Crystal & Space group & System & Functional & Remark & Result & observed \\
\hline
NaLaSn2O6 & R3 & - & DFT (PBEsol) & - & ε_∞ (isotropic average) 4.610; directionally averaged long-wavelength refractive index 2.147; Δn (n_e − n_o) -0.040 & - \\
beta-N4Si3 & P63/m, #176 & - & DFT (PBEsol) & - & ε_∞ (isotropic average) 4.317; directionally averaged long-wavelength refractive index 2.078; Δn (n_e − n_o) 0.019 & electronic permittivity = 4, refractive index = 2.05 (β, at 589 nm, least principal value) \\
AuLuS3Sr & Cmcm, #63 & - & DFT (PBEsol) & - & ε_∞ (isotropic average) 7.576; directionally averaged long-wavelength refractive index 2.752 & - \\
KScTe2 & R-3m, #166 & - & DFT (PBEsol) & doubtful & ε_∞ (isotropic average) 8.548; directionally averaged long-wavelength refractive index 2.924 & - \\
Hg2PbS4Zn & Pmm2, #25 & - & DFT (PBEsol) & doubtful & ε_∞ (isotropic average) 8.314; directionally averaged long-wavelength refractive index 2.883 & - \\
ordered Ba0.5Sr1.5MgAs0.5P1.5 & Cm, #8 & - & r2SCAN meta-GGA & - & ε_∞ (isotropic average) 7.212; directionally averaged long-wavelength refractive index 2.685 & - \\
Br3Cl2Cs2OTa & Fmm2, #42 & - & DFT-LDA & - & ε_∞ (isotropic average) 3.143; directionally averaged long-wavelength refractive index 1.773 & - \\
AsCu3K2PRb & R3m, #160 & - & r2SCAN+D4 & - & ε_∞ (isotropic average) 6.896; directionally averaged long-wavelength refractive index 2.626 & - \\
Ag2SSe3SiZn & P1, #1 & - & DFT (PBEsol) & doubtful & ε_∞ (isotropic average) 8.226; directionally averaged long-wavelength refractive index 2.868 & - \\
ordered In0.5Ga0.25Al0.25Se & C2, #5 & +4.5% biaxial strain in (001), no Poisson relaxation & DFT (PBEsol) & - & ε_∞ (isotropic average) 9.376; directionally averaged long-wavelength refractive index 3.062 & - \\
LuNaO6P2 & R3, #146 & - & GAM & - & ε_∞ (isotropic average) 3.659; directionally averaged long-wavelength refractive index 1.913 & - \\
As2CaMgRb2 & P-4m2, #115 & - & N12 & doubtful & ε_∞ (isotropic average) 6.879; directionally averaged long-wavelength refractive index 2.623 & - \\
ordered Mg0.75Hg0.25S0.5Se0.5 & R3m, #160 & - & DFT (PBEsol) & doubtful & ε_∞ (isotropic average) 5.704; directionally averaged long-wavelength refractive index 2.388 & - \\
Br2GaI & P63/mmc, #194 & - & DFT (PBEsol) & doubtful & ε_∞ (isotropic average) 5.530; directionally averaged long-wavelength refractive index 2.352 & - \\
Cs4ORb2Te2 & C2/m, #12 & - & r2SCAN meta-GGA & - & ε_∞ (isotropic average) 3.927; directionally averaged long-wavelength refractive index 1.982 & - \\
CsI5In4 & I4/m, #87 & - & r2SCAN meta-GGA & - & ε_∞ (isotropic average) 5.307; directionally averaged long-wavelength refractive index 2.304 & - \\
Se3Sr & Pc, #7 & - & r2SCAN meta-GGA & doubtful & ε_∞ (isotropic average) 7.302; directionally averaged long-wavelength refractive index 2.702 & - \\
cubic CaGeO3 perovskite & Pm-3m, #221 & - & AM05 & doubtful & ε_∞ (isotropic average) 4.435; directionally averaged long-wavelength refractive index 2.106 & - \\
Br4LiNaSr & Cm, #8 & - & r2SCAN meta-GGA & - & ε_∞ (isotropic average) 2.730; directionally averaged long-wavelength refractive index 1.652 & - \\
CsKZrF6 & P312 & - & r2SCAN+D3(BJ) & - & ε_∞ (isotropic average) 1.897; directionally averaged long-wavelength refractive index 1.377; Δn (n_e − n_o) -0.021 & - \\
AgNaSe4Y2 & P2/m, #10 & at a pressure of 4 GPa & DFT (PBEsol) & - & ε_∞ (isotropic average) 8.239; directionally averaged long-wavelength refractive index 2.870 & - \\
O2Se2SnSr2 & C2/m, #12 & - & r2SCAN+D3(BJ)-ATM & - & ε_∞ (isotropic average) 5.263; directionally averaged long-wavelength refractive index 2.294 & - \\
BrCaF & F-43m, #216 & - & DFT (PBEsol) & - & ε_∞ (isotropic average) 3.017; directionally averaged long-wavelength refractive index 1.737; Δn (n_e − n_o) 0.000 & - \\
B3 MgSe & - & - & DFT (PBEsol) & - & ε_∞ (isotropic average) 4.731; directionally averaged long-wavelength refractive index 2.175; Δn (n_e − n_o) 0.000 & MgSe (rock salt, Fm-3m): refractive index = 2.44 (at 589 nm); MgSe (rock-salt, Fm-3m): electronic permittivity = 5.95 \\